Ge$_3$SnS$_2$Te$_2$ (P4/mmm), at a pressure of 1.5 GPa by PET-OMAD-S (machine-learned potential) => V/N 23.6 Å³ per atom
vacancy-ordered double perovskite Rb$_2$SnBr$_6$, biaxial ε$_∥$ = -1.5%, (110) plane by PET-OMat-S+D3(BJ) (machine-learned potential) => V/N 33.5 Å³ per atom
Ru$_{11}$Mo (Pmm2), uniaxial [100] strain of +3% by GFN1-xTB (tight binding) => V/N 14.7 Å³ per atom
MnFeNi$_2$ (Pmmm), biaxial ε$_∥$ = +0.75%, (010) plane by DFT (PBEsol) => V/N 10.9 Å³ per atom
NiTeSe (P3m1), uniaxial [0001] strain of +2% by DFT (PBE) => V/N 21.5 Å³ per atom
BaTiO3 (Amm2) by DFT (PBEsol) => V/N 12.8 Å³ per atom; vs expt.: volume = 12.85 Å³/atom (diffraction)
Pb$_2$SnS$_2$Te (Immm) by DFT (PBE) => V/N 28.9 Å³ per atom
ZrWC2 (R-3m) by PET-OMAD-S (machine-learned potential) => V/N 11.3 Å³ per atom
ScAlTe$_3$ (P3m1) by DFT-LDA => V/N 29.9 Å³ per atom
HfTiS4 (P-3m1) by PET-MAD-S 1.6+D3(BJ) (machine-learned potential) => V/N 20.8 Å³ per atom
cubic Li$_3$Sb, biaxial ε$_∥$ = -2.4%, (111) plane by DFT (PBE) => V/N 16.7 Å³ per atom; vs expt.: unstrained Li3Sb (Fm-3m): volume = 17.64 Å³/atom (diffraction)
Li2Co3VO8 (R-3m) by MACE-MPA-0 (machine-learned potential) => V/N 9.7 Å³ per atom
Mo$_2$S$_2$SeTe (P3m1) by PET-MAD-S 1.6+D3(BJ) (machine-learned potential) => V/N 20.1 Å³ per atom
CaSrHfSnO$_6$ (Pmmm) by r²SCAN+rVV10 => V/N 13.4 Å³ per atom
Zr$_2$Nb$_3$C$_2$N$_3$ (Cm), uniaxial [100] strain of +1.5% by DFT (PBEsol) => V/N 11.4 Å³ per atom
NiGaZn$_2$ (P4/mmm), biaxial ε$_∥$ = +1.5%, (001) plane by PET-OMAD-S (machine-learned potential) => V/N 13.7 Å³ per atom
Pd$_3$AlPb$_2$Br$_2$ (Imm2), at a pressure of 4.5 GPa by rev-vdW-DF2 => V/N 21.7 Å³ per atom
Pb$_2$SbNbO$_6$ (Amm2), biaxial ε$_∥$ = +0.8%, (001) plane by SevenNet-0 (machine-learned potential) => V/N 17.0 Å³ per atom
MgPbAs2 (P3m1) by DFT-LDA => V/N 27.8 Å³ per atom
Zr$_4$CN$_2$ (I4/mmm) by SevenNet-0 (machine-learned potential) => V/N 14.5 Å³ per atom
Al2GaInP4 (Cm, No. 8), (001) in-plane biaxial strain of -1.5% by PET-OMat-S (machine-learned potential) => V/N 21.8 Å³ per atom
Na$_5$NiSC$_2$ (P4/mmm) by DFT (PBEsol) => V/N 21.4 Å³ per atom
Se$_2$S (C2), biaxial ε$_∥$ = -1%, (001) plane by r²SCAN+rVV10 => V/N 25.7 Å³ per atom
Si by DFT-LDA => V/N 19.7 Å³ per atom; vs expt.: volume = 20.02 Å³/atom (diffraction)